Crystal & Symmetry & System & experiment & Functional & Remark & Theoretical electronic band gap [eV] \\
\hline
CsRbTe$_{3}$ & Cmc2$_{1}$ & - & - & GGA-PBEsol & - & 0.56 \\
D019 Ni$_{3}$Al & - & (0001) face, 8.1 Å film & bulk Ni3Al (phase not stated): band gap = 0 eV (metallic, no gap) & LDA & - & 0.00 \\
BaSrPtO3 & C2/m & - & - & HSE06 & - & 2.12 \\
Ta$_{11}$W & Cmmm & (010) face, 13.9 Å film & - & HSE06 & - & 0.00 \\
CsKMnCl$_{4}$Br$_{2}$ & I$\bar{4}$m2 & - & - & r²SCAN & - & 0.66 \\
MgScRhPd & F$\bar{4}$3m & (110) face, 11.2 Å film & - & optB86b-vdW & - & 0.00 \\
Sc$_{4}$Pt$_{2}$CuZn & - & film with its surfaces parallel to the (11$\bar{2}$0) planes, about 9 Å thick ({110} on the underlying cubic axes), with Ni for the outermost Cu & - & HSE06 & - & 0.00 \\
VNiGe & P2$_{1}$/m & (100) face, 10.9 Å film & - & HSE06 & - & 0.00 \\
YTlGeBr$_{6}$ & P312 & (11$\bar{2}$0) face, 14.4 Å film & - & HSE06 & - & 4.27 \\
Mg$_{6}$MnGa$_{2}$ & P$\bar{6}$2m & - & - & MS1 & not the ground state & 0.00 \\
SrMgGe3 & Cmcm & - & - & HSEsol & - & 0.00 \\
MgCd$_{3}$SeTe$_{3}$ & P3m1 & (11$\bar{2}$0) face, 11.3 Å film & - & LDA & - & 1.49 \\
In$_{2}$AlAsSb$_{2}$ & P1 & - & - & HSE12 & - & 0.98 \\
PdV$_{2}$S$_{2}$Se$_{4}$ & C2/m & nanosheet, 2 layers & - & HSE06 & - & 0.00 \\
ordered LaTe$_{0.75}$S$_{1.25}$ & P2 & - & - & r²SCAN & doubtful: the gap is so narrow that the bands may be crossed or inverted & 0.02 \\
Sc$_{2}$Zr$_{3}$Ti$_{3}$P$_{4}$ & Pmm2 & - & - & r²SCAN & - & 0.00 \\
PbZrO$_{3}$ & P2$_{1}$/c & (001) face, 11.3 Å film & - & r²SCAN & - & 3.56 \\
Cd$_{3}$Hg$_{2}$STe$_{4}$ & P1 & (010) face, 4.5 Å film & - & HSE06 & - & 2.44 \\
RuAl$_{2}$ & Fddd & (001) face, 8.8 Å film & bulk RuAl2 (Fddd): band gap = 0.3 eV (polycrystal, 95% dense, Arrhenius fit of resistivity above 500 K) & rSCAN & - & 0.00 \\
Sr$_{2}$Pd & Pnma & (001) face, 14.5 Å film & - & GGA-PBEsol & - & 0.00 \\
Ti$_{5}$AlPb$_{2}$ & I4/mcm & (101) face, 11.6 Å film & - & HISS & - & 0.00 \\
Cd4HgSe5 & R3m & (11-20) surface, 6.5 Å film & - & HSE06 & - & 2.10 \\
Ta2W3 & R-3m & (0001) surface, 13.9 Å film & - & HSE06 & - & 0.00 \\
BeCd$_{2}$ZnS$_{4}$ & R3m & (11$\bar{2}$0) face, 7.7 Å film & - & HSE06 & - & 3.14 \\